- HfTi2Cr in Immm: MACE-MPA-0 (machine-learned potential) (remark: without LO-TO splitting) top optical phonon 185 cm⁻¹
- intermetallic Pd6In3Hf2Ga in Cmmm, no. 65: SOGGA11 density of states within about 0.4 eV of the Fermi level 0.365 states/eV per atom
- CsSiS3 in P-1, no. 2: DFT (PBEsol) elastic Debye temperature 215.4 K
- HfCu in P4/nmm, on the lattice of HfPd: hybrid DFT (HSE06) computed band gap 0.0 eV
- Ta3TiCN3 in Pm, no. 6: PBEsol+DMFT largest lasting moment of a d shell in the paramagnet 0.141 μB, largest instantaneous moment of a d shell 1.445 μB, mass enhancement of the quasiparticles 1.062
- Ga6Se5S in P3m1, no. 156, at 1.5 GPa: r2SCAN+D3(BJ) (remark: without LO-TO splitting) top optical phonon 337 cm⁻¹
- AlZr2Ti in P4/mmm: PET-MAD-S 1.6 (machine-learned potential) shear modulus (Hill average) 30.73 GPa, Young's modulus (Hill average) 83.03 GPa, elastic constant C11 140.1 GPa, elastic constant C12 48.81 GPa, elastic constant C13 87.08 GPa, elastic constant C33 110.5 GPa
- α-B, at 2.5 GPa: WC computed smallest direct gap 1.774 eV [experimental value: B (amorphous): smallest direct gap = 1.38 eV (film, from spectral dependence of imaginary permittivity, optical constants)]
- intermetallic BaSrPt in I4mm, no. 107: HISS density of states within about 0.2 eV of the Fermi level 0.449 states/eV per atom
- MgCN2 in R-3m, -1% uniaxial strain along [11-20]: DFT (PBEsol) computed smallest direct gap 4.513 eV
- TiHfTaGe6 in P2: HSE03 computed band gap 0.0 eV
- S in Cmcm, no. 63, at 6 GPa: HSE06+D3 computed band gap 1.2 eV [experimental value: S (Fddd) at ambient pressure: band gap = 2.6 eV (300 K)]
- PbBiO2I in I4mm: hybrid DFT (HSE06) onset of strong absorption (10 per μm) 3.348 eV, reflectance at 589 nm 19.18 %, refractive index at 589 nm 2.558, extinction coefficient at 589 nm 0.000, refractive index at 193 nm 2.179, extinction coefficient at 193 nm 1.882
- Zn2SnSiO6 in R3, no. 146: r2SCAN+D3(BJ)-ATM static permittivity 17
- scheelite SrWO4 in I4_1/a, no. 88, -1.5% uniaxial strain along [110]: DFT (r2SCAN) volume 15 Å³ per atom
- 2H-GaAs: hybrid DFT (HSE06) (remark: without LO-TO splitting) top optical phonon 269 cm⁻¹ [experimental value: GaAs (P63mc): highest zone-centre phonon = 267 cm⁻¹ (nanostructure, Raman scattering at room temperature)]
- AgSbO3 in C2/m, no. 12: DFT (PBEsol) (remark: without LO-TO splitting) top optical phonon 622 cm⁻¹
- Nb2Os in P-3m1: DFT (PBEsol) density of states within about 0.2 eV of the Fermi level 0.443 states/eV per atom, shear modulus (Hill average) 114.9 GPa, Young's modulus (Hill average) 300.2 GPa, elastic constant C11 402.7 GPa, elastic constant C12 176.2 GPa, elastic constant C13 192.3 GPa
- Zr2Te3SeCl4 in Cm: hybrid DFT (HSE06) longest distance from Se to its first shell of neighbours 3.120 Å
- Zn4S3Te in R3m, no. 160, -1.5% uniaxial strain along [0001]: hybrid DFT (HSE06) computed band gap 1.3 eV
- intermetallic WZnAl2 in I-4m2, no. 119: r2SCAN+rVV10 density of states within about 0.2 eV of the Fermi level 0.124 states/eV per atom
- sodium indium telluride NaInTe2 in C2, no. 5: DFT (PBEsol) volume 32 Å³ per atom [experimental value: NaInTe2 (I4/mcm): volume = 31.53 Å³/atom (diffraction)]
- GaAlNSb in Cc, no. 9: GW (G₀W₀@HSE06) computed smallest direct gap 1.672 eV
- InAgSSe in R-3m, no. 166: DFT (PBEsol) shear modulus (Hill average) 10.70 GPa, Young's modulus (Hill average) 28.89 GPa, elastic constant C11 70.46 GPa, elastic constant C12 49.89 GPa, elastic constant C13 17.68 GPa, elastic constant C33 28.43 GPa